Computed values

We ran r2SCAN on RhLiZnGa (space group Pm) (+2.25% uniaxial strain along [001], other dimensions held) (remark: doubtful: the cell may not be fully relaxed) and found that its longest Rh–neighbour distance in the first coordination sphere is 3.270 angstrom.
When Pt2Se6V (space group P-3m1) is calculated with r2SCAN+D3(BJ), the average volume per atom is 20.9 Å^3/atom.
When Mg4Ti5 (space group I4/mmm) is calculated with PBEsol, the calculated E_gap is 0.00 eV.
We ran MS2 on half-Heusler GePtTi (+2.4% biaxial strain in the (110) plane) (remark: doubtful) and found that its m_e* is 0.56 m0.
Experimentally, IrSn2 (Fm-3m) has a volume of 21.22 Å³/atom (diffraction). We ran PET-MAD-S 1.6 (machine-learned potential) on IrSn2 (space group Fm-3m) and found that its average volume per atom is 21.6 Å^3/atom.
When unstrained CuGa0.5Al0.5O2 (alloy, R-3m) is measured, the band gap is 2.84 eV (optical absorption). When ordered CuGa0.5Al0.5O2 (space group P-3m1) (+1.6% biaxial strain in the (0001) plane) is calculated with PBE0, the calculated E_gap is 3.13 eV.
We ran HSE06 on CPbSiSn (space group Pmm2) and found that its density of states N(E) averaged over approximately E_F ± 0.2 eV is 0.221 states/eV per atom.
When Ag2Nb5 (space group I4/mmm) (-1.2% biaxial strain in the (110) plane) is calculated with r2SCAN, the average volume per atom is 17.6 Å^3/atom.
We ran RS-DDH on Cs2HgRb2Sb2 (space group R-3m) (-1% biaxial strain in the (0001) plane) and found that its calculated E_gap is 1.61 eV.
When GeSc2Te4 (space group I-4) is calculated with revTPSS, the directionally averaged hole effective mass (harmonic mean) is 0.688 m0.
We ran r2SCAN on AgAu3Ni8 (space group P-6m2) (on the lattice of Ni8AgIn3) and found that its density of states N(E) averaged over approximately E_F ± 0.4 eV is 1.180 states/eV per atom, its spin polarization near E_F is -71.19 % and its max. atomic spin moment m_s is 0.807 Bohr magnetons.
When Pb4GaTaO8 (space group Cmmm) is calculated with mBJ, the directionally averaged hole effective mass (harmonic mean) is 0.695 m0.
We ran MACE-MPA-0 (machine-learned potential) on ordered CdSe0.125Te0.875 (space group R3m) and found that its single-crystal elastic constant C44 is 10.02 GPa, its Hill-averaged Poisson ratio is 0.342, its longitudinal wave velocity of the polycrystalline aggregate is 3.026 km/s, its polycrystalline shear wave velocity is 1.483 km/s and its Debye temperature derived from elastic moduli is 150.2 K.
We ran PBEsol on ordered Cs2PbCl2I0.5Br1.5 (space group Amm2) (remark: doubtful) and found that its k (193 nm) is 0.886.
When Al2Ni (space group Fm-3m) is calculated with PET-OMat-S (machine-learned potential) (remark: without LO-TO splitting), the ω_max(Γ) is 298 cm-1.
When AgAl2CuO4 (space group P-6m2) is calculated with HSE06, the formation energy from the elements is -2.15 eV atom⁻¹.
We ran r2SCAN on Bi2In (space group P6/mmm) (+1.6% uniaxial strain along [1-100]) and found that its average volume per atom is 31.3 Å^3/atom.
We ran GAM on YMnNiGe2 (space group I-4m2) (remark: doubtful) and found that its average volume per atom is 17.2 Å^3/atom.
When InPaRu2 (space group Fm-3m) (+1.6% biaxial strain in the (001) plane) is calculated with r2SCAN, the energy relative to the unstrained structure is 6.929 meV atom⁻¹ and the half-trace of the in-plane stress tensor (compression negative) is 3.879 GPa.
When Ge2LaMnPt (space group I-4m2) is calculated with LDA, the net magnetization is 0.00 μB per atom.
We ran PBEsol on Zn2LaSi2 (space group P4/mmm) and found that its formation energy from the elements is -0.44 eV atom⁻¹.
We ran r2SCAN on MoNiSi7Ti3 (space group Pmm2) and found that its calculated density is 4.506 g/cc, its ⟨d_NN⟩ is 2.397 angstrom, its length of lattice vector a is 2.818 angstrom, its cell length b is 9.720 angstrom, its cell length c is 6.658 angstrom and its ⟨d⟩ from the Ti site to its 8 NNs is 2.662 angstrom.
When CuNi5Zn2 (space group I4/mmm) is calculated with r2SCAN, the calculated density is 9.102 g/cc, the ⟨d_NN⟩ is 2.493 angstrom, the length of lattice vector a is 5.063 angstrom, the cell length c is 6.942 angstrom and the ⟨d⟩ from the Zn site to its 12 NNs is 2.506 angstrom.
We ran r2SCAN on CaGePdSn (space group R3m) (on the lattice of CaPdGaGe) and found that its ⟨d_NN⟩ is 2.648 angstrom and its ⟨d⟩ from the Sn site to its 3 NNs is 2.556 angstrom.
When CdNaRbTe2 (space group Cm) is calculated with PBEsol, the m_e* is 0.17 m0.
We ran PBEsol on Li2AgP (space group Cmcm) and found that its calculated E_gap is 0.00 eV.
When BaPd2Sb2 (space group I4/mmm) is calculated with MS-B86bl, the average volume per atom is 24.9 Å^3/atom.
We ran r2SCAN on Co3Ni2Cu2 (space group R3m) and found that its net magnetization is 0.96 μB per atom.
When PdTa4 (space group Fmmm) is calculated with PBEsol, the average volume per atom is 17.0 Å^3/atom.
We ran PBEsol on AlAu3La2Sn4 (space group P-4m2) and found that its density of states N(E) averaged over approximately E_F ± 0.2 eV is 0.283 states/eV per atom.
When Ag16CoRu (space group C2/m) is calculated with HSE06, the calculated E_gap is 0.00 eV.
We ran PBEsol on C3H9Br2IO (space group C2/c) (remark: doubtful: the k-points may have missed a band edge, or a crossing of bands) and found that its calculated minimum vertical band gap is 2.366 eV.